Computed values

* CoFe3Hf4 (space group Pmmm, no. 47): optPBE-vdW magnetic moment 0.1 μB per atom
* Ir8Mn (space group I4/mmm, no. 139): LDA calculated band gap 0.0 eV
* Ir6MoMn (space group P-6m2, no. 187), 120° spiral magnetic order: LDA magnetic moment 0.0 μB per atom
* Zr8Ir5RhFe2 (space group Cm): PET-OMat-S (machine-learned potential) (remark: without LO-TO splitting) highest zone-center phonon 219 cm⁻¹
* NbSb6O12 (space group R-3, no. 148): LDA (remark: doubtful: it includes the strain energy of another functional's geometry) formation energy -1.6 eV per atom
* germanium oxide (space group P6_322, no. 182): PBEsol volume 18 Å³ per atom; vs experiment: GeO2 (P42/mnm): volume = 9.23 Å³/atom (diffraction)
* tetragonal zircon BiVO4 (space group I41/amd), +1.6% biaxial strain in the (100) plane: HSE06 lattice constant c 6.522 Å, density 6.141 g/cm³, mean distance to the nearest neighbour 1.817 Å, shortest distance from V to its first shell of neighbours 1.706 Å, longest distance from V to its first shell of neighbours 1.713 Å, strain normal to the (100) plane -1.086 %; vs experiment: unstrained BiVO4 (I41/amd): a = 7.305, c = 6.463 Å (300 K, synchrotron powder XRD); unstrained BiVO4 (dreyerite, I41/amd): density = 6.25 g/cm³ (X-ray)
* Cu2Ba2AsSbF2 (space group P4mm, no. 99), under biaxial strain of -1.2% in the (001) plane: r2SCAN strain normal to the (001) plane 1.716 %
* Fe2V (space group I4/mmm, no. 139): SevenNet-0 (machine-learned potential) elastic constant C44 86.35 GPa, Poisson's ratio (Hill average) 0.392
* anorpiment (diarsenic trisulfide) (space group P-1, no. 2), under 2 GPa: HSEsol onset of strong absorption (10 per μm) 3.103 eV, reflectance at 589 nm 24.76 %, refractive index at 589 nm 2.981, extinction coefficient at 589 nm 0.000, refractive index at 193 nm 2.319, extinction coefficient at 193 nm 2.141; vs experiment: As2S3 (amorphous) at ambient pressure: refractive index = 2.4 (at 2000 nm)
* stannite Cu2CdSnS4 (space group I-42m), -1% uniaxial strain along [110]: r2SCAN volume 21 Å³ per atom
* Mg2Pb5Se2Te5 (space group R3m, no. 160): HSE06 calculated smallest direct gap 1.022 eV
* Tl3K2RbI6 (space group C2/m, no. 12): PET-OMAD-S (machine-learned potential) formation energy -1.1 eV per atom
* BiFeCu (space group P4/nmm, no. 129), +0.8% [001] uniaxial strain: PBEsol (remark: doubtful) magnetocrystalline anisotropy (positive for an easy axis) -0.199 meV/atom, magnetocrystalline anisotropy per volume (positive for an easy axis) -1.892 MJ/m³
* Hg2Sn4S3Te3 (space group Pm, no. 6): r2SCAN hole mass (harmonic mean over directions) 0.390 m_e
* double perovskite strontium copper tungstate, under biaxial strain of +0.75% in the (100) plane: CHGNet 0.3.0 (machine-learned potential) volume 13 Å³ per atom; vs experiment: unstrained Sr2CuWO6 (I4/m): volume = 12.40 Å³/atom (diffraction)
* C10HgMn2O10 (space group P-1, no. 2), under biaxial strain of +1.5% in the (010) plane: rVV10 lowest optical phonon at the zone centre (negative if imaginary) 44.78 cm⁻¹
* AuInAs2 (space group C2/m, no. 12), under biaxial strain of +0.8% in the (001) plane: PET-OMat-S (machine-learned potential) energy relative to the unstrained cell 0.883 meV/atom, mean in-plane stress, positive in tension 0.741 GPa
* BiRb2CsO4 (space group I-42m, no. 121): HSEsol calculated band gap 3.5 eV
* CuCo3MoTa (space group R3m, no. 160): r2SCAN magnetic moment 1.1 μB per atom
* Pb9Sb8S21 (space group C2/c), +2.25% shear strain between [100] and [010]: r2SCAN calculated band gap 1.8 eV; vs experiment: unstrained Pb9Sb8S21 (C2/c): band gap = 1.5 eV (powder, diffuse reflectance absorption edge)
* Mg5Eu (space group P6/mmm, no. 191): PBEsol (remark: doubtful) density of states within about 0.2 eV of the Fermi level 1.201 states/eV per atom
* BiInNa2I6 (space group R3, no. 146): PBEsol calculated smallest direct gap 1.338 eV
* Ni7Mn3 (space group C2/m, no. 12): r2SCAN (remark: not the ground state) calculated band gap 0.0 eV
* MgSc2SiSe6 (space group R-3): vdW-DF-cx hole mass (harmonic mean over directions) 0.205 m_e
* AuNa2Rb2Br2Cl (space group P2/m, no. 10): PBEsol formation energy -1.3 eV per atom
* Bi4AuPd5 (space group Immm, no. 71), same cell size and shape as Pd5AuSn4: PBEsol density of states within about 0.2 eV of the Fermi level 0.431 states/eV per atom
* IrRhBaSi2 (space group I-4m2, no. 119): LDA density of states within about 0.2 eV of the Fermi level 0.269 states/eV per atom
* Ni2Co2Ti3ZrGe4 (space group Pm, no. 6), under 6 GPa: HSE06 calculated band gap 0.0 eV
* VNi2AgS4 (space group P-42m, no. 111), under biaxial strain of +1% in the (001) plane: PBEsol strain normal to the (001) plane -0.576 %
* platinum diselenide (space group P6_3/mmc, no. 194): vdW-DF2 (remark: doubtful: it includes the strain energy of another functional's geometry) energy relative to the P21/c structure 293.1 meV/atom
* V2ZnMgO6 (space group Amm2, no. 38), magnetic ordering: UUD: PBEsol calculated band gap 0.9 eV